When wolframite-type NiMoO4 (P2/c) is calculated with hybrid DFT (HSE06), the calculated Eg is 3.5 eV. As measured, NiMoO4 (P2/c) has a band gap of 1.7 eV (polycrystal, 295 K, optical reflectance edge).